Simulation summary

HSEsol gives the (100) surface of rutile TiO2 (space group P42/mnm) (13.8 Å film) a calculated band-gap energy of 3.7 eV. In experiments on bulk TiO2 (rutile, P42/mnm), the band gap is 3.0 eV (direct). GGA-PBE predicts that rock-salt SrSe (space group Fm-3m) has a calculated largest energy gap near the Fermi level of 2.211 eV and a calculated highest occupied to lowest unoccupied eigenvalue gap of 2.211 eV. As measured, it has a band gap of 3.81 eV (single crystal, optical spectra). rSCAN predicts that V2FeCoPd6Ni6 (space group I-42m, No. 121) has a net magnetic moment μ of 0.7 μB/atom. GGA-PBEsol predicts that P substituting for N (next to 4 Mo and 2 W) in W2MoN3 (space group Amm2) (under +1% of biaxial strain in the (001) plane ({10-10} on the underlying hexagonal axes), 16.7% P) has a lattice constant a of 2.890 Å, a lattice constant b of 2.875 Å, a c of 15.44 Å, an avg. dopant–NN distance (6 neighbors) of 2.312 Å and a lattice volume change on a per-atom basis of 5.000 %. vdW-DF2 gives the (001) surface of rock-salt CdS (space group Fm-3m) (13.6 Å film) a specific surface energy of 0.4 J/m2. PBE+D3(BJ) gives a two-dimensional (2D) nanosheet of SbP (space group Aem2, No. 39) (2L) (remark: doubtful) an EA of 3.7 eV. GGA-PBEsol predicts that a neutral N vacancy (VN) (next to 3 In and 3 Sc) in Sc3In2N5 (space group C2/m, No. 12) (relative to the pure elements, supercell of 30 atoms) has a formation enthalpy of 2.3 eV. GGA-PBE gives a neutral As self-interstitial (As_i) in zinc-blende BAs (32-atom host supercell, As-rich regime) a formation enthalpy of 7.6 eV.